Simulation summary

- Ni3Re4O12 [Im-3]: PBE modulus of rigidity 91 GPa, Young's modulus of elasticity 244 GPa
- barium platinate [P63mc]: r2SCAN V/N 15.7 Å3/atom
- NiAs-type chromium antimonide: r2SCAN compression modulus 77 GPa
- Rb3KS2 [P42/mcm], start: HSE06: derived from G0W0@HSE06 band gap increase from HSE06 to G0W0 1.24 eV
- AgBiTe2 [R-3m]: r2SCAN+rVV10 V/N 29.0 Å3/atom [lab value: AgBiTe2 (P-3m1): volume 29.89 Å³/atom (diffraction)]
- TlCl [I41/amd]: r2SCAN+rVV10 magnetization M 0.00 μB per atom
- Pt3VO8 [P-3m1]: r2SCAN (remark: the magnetic order is undecided) largest local moment 0.85 μB, magnetisation μ_0M 0.08 T, abs(P(E_F)) 100 %, ferromagnetic stabilization energy relative to the lowest competing magnetic order 0.0 meV per magnetic atom
- NbVB4 [Immm]: r2SCAN modulus of rigidity 230 GPa, Young's modulus of elasticity 539 GPa
- Rb4BiO3I [P3m1]: r2SCANh V/N 31.2 Å3/atom
- Al2TeS2 [R3m]: HSEsol formation energy -0.89 eV/atom
- NaCo2Al3O9 [P-3]: r2SCAN density ρ 4.38 g/cc, decomposition energy (negative if stable) 76 meV/atom, atomisation energy per atom 5.38 eV/atom, DOS at the Fermi level 0.27 per eV per atom
- sodium orthoborate [P-62m]: HSE06 calculated VBM–CBM gap 5.06 eV